Calculated properties

Compound  Space group  Case  observed  Method  Calculated energy gap [eV]
rhombohedral Sn3ZnSeTe3  R3m  -  -  GGA-PBE  0.32
monoclinic yttrium orthoniobate (YNbO4)  P2/c  started as Pc  YNbO4 (monoclinic fergusonite, C2/c): band gap = 4.55 eV (powder, UV-vis diffuse reflectance)  mBJ  4.19